Calculated properties

[SevenNet-0 (machine-learned potential)] Pb2SiS4 [Ama2]: volume = 25.8 Å3/atom; vs expt.: Pb2SiS4 (P21/c): volume = 24.43 Å³/atom (diffraction)
[r2SCAN+rVV10] Ni2Se [Cmcm], ε_[001] = -1%, uniaxial: volume = 15.2 Å3/atom